Simulation summary

Task: estimate the DFT-r2SCAN result for a neutral interstitial F atom (F_i) in C2 Hf1 Si1 in R3m (calculated in a cell of 28 atoms).
Answer: calculated largest energy gap near the Fermi level 1.623 eV and calculated energy separation between the highest filled and lowest empty states 0.000 eV

Q: What does RPBE give for a neutral Te-on-Sb antisite defect (Te_Sb) (next to 6 Te) in a sheet of Bi2 Sb2 Se1 Te5 (calculated in a cell of 20 atoms)?
A: The calculated largest energy gap near the Fermi level is 0.370 eV and the calculated energy separation between the highest filled and lowest empty states is 0.000 eV.

Task: estimate the HSE06@PBE result for ordered Sn0.75Ge0.25O2 in Pmmm.
Answer: calculated largest energy gap near the Fermi level 2.535 eV and calculated energy separation between the highest filled and lowest empty states 2.535 eV

As measured, undoped In0.5Ga0.5P (CuPt-ordered, R3m) has a band gap of 1.85 eV (298 K, ordered alloy, smallest gap observed).
Task: estimate the DFT-PBE result for a neutral In-on-P antisite defect (In_P) (next to 1 Ga and 3 In) in CuPt-ordered In0.5Ga0.5P in R3m (calculated in a cell of 28 atoms).
Answer: calculated largest energy gap near the Fermi level 0.524 eV and calculated energy separation between the highest filled and lowest empty states 0.000 eV

Q: What does vdW-DF give for a neutral vacancy on the Cl sublattice (V_Cl) in ordered NaCl0.5Br0.5 in R-3m (calculated in a cell of 28 atoms)?
A: The calculated largest energy gap near the Fermi level is 3.232 eV and the calculated energy separation between the highest filled and lowest empty states is 0.248 eV.

Task: estimate the DFT (LDA) result for CsMnSb in P4/nmm.
Answer: calculated largest energy gap near the Fermi level 0.440 eV and calculated energy separation between the highest filled and lowest empty states 0.440 eV

Task: estimate the GFN1-xTB (tight binding) result for a neutral Ge interstitial in SnGeSi10 in Cm (36-atom cell).
Answer: calculated largest energy gap near the Fermi level 0.375 eV and calculated energy separation between the highest filled and lowest empty states 0.000 eV

Task: estimate the PBEsol+D3 result for Te replacing Sb (Te_Sb) in Cu1 K1 Na4 Sb2 in R-3m (site fraction 1/8).
Answer: calculated largest energy gap near the Fermi level 0.582 eV and calculated energy separation between the highest filled and lowest empty states 0.000 eV

Task: estimate the HSEsol result for a neutral interstitial O atom (O_i) in Al3 In2 N6 Sc1 in P3m1 (calculated in a cell of 36 atoms).
Answer: calculated largest energy gap near the Fermi level 1.968 eV and calculated energy separation between the highest filled and lowest empty states 1.968 eV

Task: estimate the DFT-PBE result for Nb replacing W (Nb_W) in a sheet of Se1 Te1 W1 (x_Nb = 14.3%) (remark: doubtful: the moment doesn't fit the electron count, so bands are partly filled on this k-mesh).
Answer: calculated largest energy gap near the Fermi level 1.249 eV and calculated energy separation between the highest filled and lowest empty states 0.000 eV

Task: estimate the r2SCAN+D4 result for Sb replacing Cd (Sb_Cd) (site 2 of 5) in ordered CdS0.2Se0.8 in Cm (site fraction 1/15) (remark: doubtful: the moment doesn't fit the electron count, so bands are partly filled on this k-mesh).
Answer: calculated largest energy gap near the Fermi level 1.007 eV and calculated energy separation between the highest filled and lowest empty states 0.000 eV

In experiments on undoped SiO2 (quartz, P3121), the band gap is 9.0 eV (approximate).
Q: What does PBE+D3(BJ) give for Ge substituting for Si in SiO2 in I4/mcm (1 in 8)?
A: The calculated largest energy gap near the Fermi level is 4.170 eV and the calculated energy separation between the highest filled and lowest empty states is 4.170 eV.

Task: estimate the PBE+D3(BJ) result for Be1 O2 Zn1 in Pmn21 (at a (001) biaxial strain of -2%, indices referred to the ordered structure's axes).
Answer: calculated largest energy gap near the Fermi level 2.399 eV and calculated energy separation between the highest filled and lowest empty states 2.399 eV

Q: What does DFT-HSE06 give for a neutral Al vacancy (site 1 of 3) in Al6P5N in P31m (36-atom cell)?
A: The calculated largest energy gap near the Fermi level is 0.938 eV, the calculated energy separation between the highest filled and lowest empty states is 0.308 eV, the net spin magnetisation per cell is 3 μ_B and the maximum local spin moment is 0.316 μ_B.

Q: What does PBE0@PBE give for a neutral C-on-Si antisite defect (C_Si) in ordered Sn0.25Si0.75C in P-43m (calculated in a cell of 32 atoms)?
A: The calculated largest energy gap near the Fermi level is 2.986 eV and the calculated energy separation between the highest filled and lowest empty states is 2.986 eV.

Q: What does HSE06+D3(BJ) give for Al1 As2 Ga2 Sb1 in Cm?
A: The calculated largest energy gap near the Fermi level is 0.955 eV and the calculated energy separation between the highest filled and lowest empty states is 0.955 eV.

Task: estimate the r2SCAN+D3(BJ)-ATM result for a neutral vacancy on the Zn sublattice (V_Zn) (next to 4 Te) in S1 Se2 Te2 Zn5 in Cm (calculated in a cell of 30 atoms) (remark: doubtful).
Answer: calculated largest energy gap near the Fermi level 0.792 eV

Q: What does DFT-PBEsol give for Ge substituting for B in calcite-type ScBO3 in R-3c (1 in 8)?
A: The calculated largest energy gap near the Fermi level is 2.427 eV and the calculated energy separation between the highest filled and lowest empty states is 0.467 eV.

Task: estimate the DFT-PBE result for a neutral vacancy on the C sublattice (V_C) (site 6 of 8) in C2 Si1 Ti1 in P3m1 (calculated in a cell of 48 atoms) (remark: doubtful: the moment doesn't fit the electron count, so bands are partly filled on this k-mesh).
Answer: calculated largest energy gap near the Fermi level 0.452 eV and calculated energy separation between the highest filled and lowest empty states 0.000 eV

Q: What does DFT-PBE give for Ga replacing Zn (Ga_Zn) in Mg2 O3 Zn1 in P-3m1 (site fraction 1/4)?
A: The calculated largest energy gap near the Fermi level is 2.377 eV and the calculated energy separation between the highest filled and lowest empty states is 0.000 eV.

In experiments on MgZn2O3 (alloy, P63mc), the band gap is 3.99 eV (film, optical transmission).
Q: What does WC give for Au substituting for Mg in MgZn2O3 in P3m1 (under +0.75% of biaxial strain in the (0001) plane ({111} on the underlying cubic axes), 1 in 4)?
A: The calculated largest energy gap near the Fermi level is 0.457 eV and the calculated energy separation between the highest filled and lowest empty states is 0.000 eV.

In the lab, undoped CuGaO2 (delafossite) shows an optical gap of 3.6 eV (direct absorption edge).
Task: estimate the PBEsol+D3(BJ) result for a neutral vacancy on the Cu sublattice (V_Cu) in 2H-CuGaO2 (calculated in a cell of 32 atoms).
Answer: calculated largest energy gap near the Fermi level 1.360 eV and calculated energy separation between the highest filled and lowest empty states 0.000 eV

Experiment gives undoped Si (Fd-3m) a band gap of 1.09 eV (300 K, thermal gap).
Q: What does DFT (LDA) give for a neutral interstitial Li atom (Li_i) in diamond cubic Si (calculated in a cell of 32 atoms)?
A: The calculated largest energy gap near the Fermi level is 0.449 eV and the calculated energy separation between the highest filled and lowest empty states is 0.000 eV.

Task: estimate the PBE0@PBE result for W2SSe3 in P3m1.
Answer: calculated largest energy gap near the Fermi level 2.066 eV and calculated energy separation between the highest filled and lowest empty states 2.066 eV

Q: What does HSE06@PBE give for scheelite HfGeO4?
A: The calculated largest energy gap near the Fermi level is 5.941 eV and the calculated energy separation between the highest filled and lowest empty states is 5.941 eV.

Task: estimate the DFT-PBEsol result for a two-dimensional crystal of Br2 Mo1 O2.
Answer: calculated largest energy gap near the Fermi level 1.500 eV and calculated energy separation between the highest filled and lowest empty states 1.500 eV

Q: What does mBJ give for In replacing Zn (In_Zn) in Cd1 Mg2 Te4 Zn1 in P3m1 (site fraction 1/4) (remark: doubtful: the moment doesn't fit the electron count, so bands are partly filled on this k-mesh)?
A: The calculated largest energy gap near the Fermi level is 1.230 eV and the calculated energy separation between the highest filled and lowest empty states is 0.000 eV.

Task: estimate the r2SCAN+rVV10 result for In replacing Mn (In_Mn) in Cr2 Mn1 S4 in I41/amd (site fraction 1/4) (remark: doubtful: the moment doesn't fit the electron count, so bands are partly filled on this k-mesh).
Answer: calculated largest energy gap near the Fermi level 0.722 eV and calculated energy separation between the highest filled and lowest empty states 0.000 eV

Task: estimate the HSE06@PBE result for a neutral Al-on-In antisite in HgInAlTe4 in I-4 (35-atom cell).
Answer: calculated largest energy gap near the Fermi level 1.740 eV and calculated energy separation between the highest filled and lowest empty states 1.740 eV

Q: What does DFT-r2SCAN give for a neutral vacancy on the O sublattice (V_O) (site 2 of 6) in ordered Hf0.75Zr0.25O2 in Amm2 (calculated in a cell of 24 atoms)?
A: The calculated largest energy gap near the Fermi level is 2.883 eV and the calculated energy separation between the highest filled and lowest empty states is 1.516 eV.

Q: What does rSCAN give for Al2 As4 B1 Ga1 in Pm?
A: The calculated largest energy gap near the Fermi level is 0.746 eV and the calculated energy separation between the highest filled and lowest empty states is 0.746 eV.

Task: estimate the DFT-HSE06 result for a neutral interstitial O atom (O_i) in ordered Hg0.5Zn0.5S in R3m (calculated in a cell of 28 atoms).
Answer: calculated largest energy gap near the Fermi level 1.513 eV and calculated energy separation between the highest filled and lowest empty states 1.513 eV